Computed values

Task: estimate the DFT-PBE result for BaLaMnH6 (P4/nmm).
Answer: mean atomic volume 12.3 Å^3/atom

Q: What does DFT-r2SCAN give for BeOsCoTa (F4̄3m)?
A: The mean atomic volume is 12.9 Å^3/atom.

Q: What does DFT-PBEsol give for LuBaRbF₆ (P6̄)?
A: The mean atomic volume is 15.0 Å^3/atom.

Task: estimate the DFT-PBE result for Rh₃Fe₉Si₄ (P4̄3m).
Answer: mean atomic volume 11.8 Å^3/atom

Q: What does r2SCAN+rVV10 give for VLiF₃ (Fdd2)?
A: The mean atomic volume is 10.9 Å^3/atom.

Task: estimate the r2SCAN+rVV10 result for W₂CsO₆ (Fd3̄m).
Answer: mean atomic volume 15.2 Å^3/atom

Task: estimate the DFT-r2SCAN result for K2TcO4 (I4/mmm).
Answer: mean atomic volume 14.5 Å^3/atom

Task: estimate the r2SCAN+rVV10 result for Au₆MgSb (Fm3̄m).
Answer: mean atomic volume 18.1 Å^3/atom

When InFeO3 (P63/mmc) is measured, the volume is 11.67 Å³/atom (296 K, diffraction).
Q: What does DFT-r2SCAN give for InFeO₃ (R3m)?
A: The mean atomic volume is 11.8 Å^3/atom.

As measured, BiBr3 (C2/m) has a volume of 36.37 Å³/atom (diffraction).
Task: estimate the DFT-PBE result for BiBr3 (P213).
Answer: mean atomic volume 40.3 Å^3/atom

Q: What does DFT-r2SCAN give for Ca2MnAs2 (Ibam)?
A: The mean atomic volume is 24.0 Å^3/atom.

Q: What does DFT-PBE give for La₃IO₈ (R3̄m)?
A: The mean atomic volume is 15.3 Å^3/atom.

Task: estimate the r2SCAN+rVV10 result for MnBiSe₂Br (R3m).
Answer: mean atomic volume 26.7 Å^3/atom

Task: estimate the DFT-r2SCAN result for LiKO (Cmce).
Answer: mean atomic volume 14.5 Å^3/atom

Q: What does DFT-r2SCAN give for SrPdTeF (P4/nmm)?
A: The mean atomic volume is 21.2 Å^3/atom.

Q: What does r2SCAN+rVV10 give for SrSiS3 (P212121)?
A: The mean atomic volume is 23.6 Å^3/atom.

Q: What does vdW-DF3-opt2 give for GeIrSe₃ (R3̄)?
A: The mean atomic volume is 21.7 Å^3/atom.

Task: estimate the DFT-r2SCAN result for RhSi₃P₃ (R3m).
Answer: mean atomic volume 17.0 Å^3/atom

In experiments on IrSi (Pnma), the volume is 13.99 Å³/atom (diffraction).
Q: What does DFT-r2SCAN give for IrSi (iridium monosilicide) (P2₁3)?
A: The mean atomic volume is 13.2 Å^3/atom.

Q: What does r2SCAN+rVV10 give for B₆P (boron subphosphide) (R3̄m)?
A: The mean atomic volume is 8.7 Å^3/atom.

Q: What does DFT-PBE give for ScTm₂As₂ (P4/mbm)?
A: The mean atomic volume is 22.0 Å^3/atom.

Q: What does r2SCAN+rVV10 give for Hf₂Br₃Cl₃ (Pmmn)?
A: The mean atomic volume is 28.1 Å^3/atom.

Task: estimate the DFT-r2SCAN result for Ag2Pt2O7 (Fd-3m).
Answer: mean atomic volume 11.5 Å^3/atom

In the lab, TiCl3 (R-3) shows a volume of 24.04 Å³/atom (diffraction).
Q: What does r2SCAN+rVV10 give for TiCl₃ (titanium(III) chloride) (R3̄c)?
A: The mean atomic volume is 21.9 Å^3/atom.